DFT results

- C12H12N2Te2 [No. 2], -1.5% uniaxial strain along [001]: rVV10 volume 11.2 Å³/atom [experiment: unstrained C12H12N2Te2 (P-1): volume 11.63 Å³/atom (93 K, diffraction)]
- Mo4SSe3Te4 [No. 8], at 4 GPa: r2SCAN+rVV10 volume 21.3 Å³/atom
- C6H6S6 [P21/c], +0.8% uniaxial strain along [010]: r2SCAN+D3(BJ) volume 13.3 Å³/atom [experiment: unstrained C6H6S6 (P21/c): volume 13.81 Å³/atom (293 K, diffraction)]
- As2Mn3O8 [No. 2]: GGA-PBEsol (remark: not the ground state) volume 12.8 Å³/atom [experiment: As2Mn3O8 (P21/c): volume 13.09 Å³/atom (296 K, diffraction)]
- C4H8N10O8 [No. 2], +0.8% biaxial strain in the (010) plane: r2SCAN+rVV10 volume 9.4 Å³/atom [experiment: unstrained C4H8N10O8 (P-1): volume 9.79 Å³/atom (296 K, diffraction)]
- Ge4HfPt4Zr2 [No. 71], at 4 GPa: GGA-PBEsol volume 16.5 Å³/atom
- InCuO [Cmme]: optB88-vdW volume 18.1 Å³/atom
- HfTe6VZr [No. 146]: rVV10 volume 29.8 Å³/atom